DFT results

hafnium, (10-10) slab, thickness t ≈ 11 Å / PBEsol / work function 3.98 eV
ordered CdS₀.₅Te₀.₅ (11-20) surface (space group P3m1), 8.7 Å thin film / HSE06 / calculated direct band gap 2.428 eV
B₁₆LaLu₂Y (space group Pm) / PBEsol / atomic volume 10.0 Å³ per atom
chalcopyrite copper indium diselenide (space group I-42d) / PET-OMat-S (machine-learned potential) / atomic volume 25.4 Å³ per atom [expt.: volume 24.26 Å³/atom (diffraction)]
MnReS₄ (space group P-1) / PBE+D3(BJ) / harmonic average of the effective mass of holes over crystal directions 1.328 mₑ
VP2O7 (space group P21) / MACE-MPA-0+D3(BJ) (machine-learned potential) / atomic volume 12.9 Å³ per atom [expt.: volume 12.38 Å³/atom (diffraction)]
L10-ordered GaMn (110) surface, 15.1 Å thin film / PBEsol / calculated band gap Eg 0.00 eV
ordered W₀.₇₅Mo₀.₂₅Si₂ (010) surface (space group Immm), 11.7 Å thin film / PET-MAD-S 1.6 (machine-learned potential) / surface energy 2.15 J/m²